{"compound": "Na3Fe2O5", "space_group": "P1, triclinic", "method": "r2SCAN+U", "calculated band gap Eg [eV]": 0.52}
{"compound": "AgCO3", "space_group": "C2/m, monoclinic", "method": "optB86b-vdW", "calculated band gap Eg [eV]": 0.00}
{"compound": "K3LiO2", "space_group": "Ibam, orthorhombic", "method": "HSE06", "calculated band gap Eg [eV]": 3.47}
{"compound": "Mn7Br13", "space_group": "P3", "method": "r2SCAN+U+rVV10", "calculated band gap Eg [eV]": 1.12}
{"compound": "CaGa2As2", "space_group": "R-3m, rhombohedral", "method": "HSE06", "calculated band gap Eg [eV]": 0.41}
{"compound": "In2IBr", "space_group": "Amm2, orthorhombic", "method": "DD-RSH-CAM with spin-orbit coupling", "calculated band gap Eg [eV]": 1.27}
{"compound": "γ-sodium ferrite", "method": "PBE+U", "calculated band gap Eg [eV]": 2.88}
{"compound": "CsSn2Br5", "space_group": "I4/mcm, tetragonal", "experiment": "band gap 3.3 eV (powder, diffuse reflectance)", "method": "HSEsol", "calculated band gap Eg [eV]": 3.01}